Computed values

* TlTa2S4 [Imm2]: r²SCAN+rVV10 K_0 62 GPa
* Pd8AuBi2 [C2/m]: r²SCAN+rVV10 heat of formation -0.19 eV atom⁻¹
* HgIn4Sb4Te [R3m]: r²SCAN heat of formation -0.24 eV atom⁻¹
* Ag2ZnGeSeS3 [Cm]: r²SCAN+rVV10 density 5.03 g/cc, formation energy with respect to competing phases 37 meV/atom, cohesive energy per atom 3.42 eV atom⁻¹
* Sc2GaTe [R-3m]: r²SCAN+rVV10 K_0 71 GPa
* Ca3Ga4O9 [Cmm2]: r²SCAN volume 13.3 Å³ per atom [measured: volume = 13.39 Å³/atom (diffraction)]
* β-Si3N4, chromium dopant on a silicon site (Cr_Si): r²SCAN, against HSE06's band edges E_C − E_D 4.72 eV, defect acceptor level above the valence band edge 2.97 eV, depth ΔE of the deepest defect level from the closer of E_c and E_v 2.80 eV, defect emission peak energy 2.18 eV, classical capture barrier 1.52 eV
* Zr7In3N2 [Cmmm], isolated Ag solute atom: r²SCAN Ag solution enthalpy -0.16 eV, Ag solution enthalpy at saturation -0.12 eV, volume change per Ag solute atom -2.8 Å³
* NaCuHf2Se5 [Cmcm], (041) surface: r²SCAN surface energy γ 0.26 J m-2
* ZrMoGe [Pnma], (210) surface: the study of adsorption in HSE06+D4 (starting from r²SCAN's structures) adsorption energy E_ads of CO calculated using HSE06 with the D4 dispersion correction -2.51 eV
* Ga4SnO8 [C2/m]: HSE06 calculated lowest direct bandgap 4.03 eV, calculated SOC-corrected band gap 4.00 eV
* Pd5AlGe [P4/mmm]: r²SCAN density 9.81 g/cc, formation energy with respect to competing phases 17 meV/atom, cohesive energy per atom 4.59 eV atom⁻¹, electronic density of states at the Fermi level N(E_F) 0.26 per eV per atom
* orthorhombic BiSbSe3 [Pnma]: r²SCAN ε_∞ (r2SCAN) 15.12
* Dy4SnTe3 [I4/mmm]: r²SCAN (remark: 4f levels left out) calculated VBM–CBM gap 0.00 eV
* Na4ZrS4 [P4_2/nmc]: r²SCAN+rVV10 volume 23.9 Å³ per atom
* FeB [Cmcm]: r²SCAN volume 8.1 Å³ per atom [measured: FeB (Pnma): volume = 8.23 Å³/atom (300 K, diffraction)]